Simulation summary

r²SCAN+rVV10 gives TlCuS (No. 129) a lattice constant a of 3.857 Å and a lattice constant c of 8.252 Å. As measured, it has a = 3.922, c = 8.123 Å (X-ray diffraction).

HISS+SOC predicts that the (110) surface of Pb4SnSe5 (C2/m) (8.1 Å film) has an electron affinity of 3.82 eV.

DFT (PBEsol) gives the Rb2SrSnTe4 (100) surface (No. 121) (13.0 Å thick) a calculated smallest direct gap of 1.184 eV.

r²SCAN+rVV10 predicts that a sodium dopant on a silicon site in Heusler MnCo2Si (No. 225) (substituted fraction x = 1/8) has a density of states within about 0.4 eV of the Fermi level of 0.360 states/eV per atom, a spin polarisation near the Fermi level of 71.86 %, a net spin moment of the cell of 37.02 μB and a largest spin moment on one atom of 3.143 μB.

DFT (PBEsol) predicts that a tin dopant on a phosphorus site (4-fold site) in Sr2Zn2P3 (No. 2) (substituted fraction x = 1/12) has a substitution energy of 1.84 eV.

DFT (PBEsol) predicts that the (100) surface of PrAgSb2 (P4/nmm) (6.5 Å film) has a density of states within about 0.2 eV of the Fermi level of 2.111 states/eV per atom, a spin polarisation near the Fermi level of 67.12 % and a largest spin moment on one atom of 2.164 μB.

AM05 predicts that Ca2CdCuO4 (No. 65) (remark: doubtful: it includes the strain energy of another functional's geometry) has an energy of mixing from CaCuO2 and CaCdO2 in the P4/mmm structure of -9.901 meV/atom.

HSE06 hybrid DFT gives a (001) slab of Cr2TeO6 (around 9 angstroms thick, outermost oxygen swapped out for sulfur) a largest spin moment on one atom of 2.565 μB.

r2SCAN meta-GGA gives Ga substituting for Pt in Sr4Pt2Au (R-3m) (12.5% Ga) a lattice constant a of 5.262 Å, a lattice constant c of 25.93 Å, a mean distance from the doped site to its 8 nearest neighbours of 3.295 Å and a change in volume per atom of 1.502 %.

MACE-MPA-0 (machine-learned potential) predicts that Au2Rh2Ge2Se7S (Cm) has a volume of 21.8 Å³ per atom.

SCAN+rVV10 gives an antimony dopant on a niobium site (site 1 of 2) in ZrNb2VN4 (No. 25) (x_Sb = 12.5%) a density of states within about 0.4 eV of the Fermi level of 0.347 states/eV per atom.

r²SCAN+D4 predicts that the (100) surface of AgInS2 (Pna21) (14.0 Å film) has a calculated smallest direct gap of 1.103 eV. When bulk AgInS2 (Pna21) is measured, the band gap is 1.98 eV (300 K, polarized electroreflectance).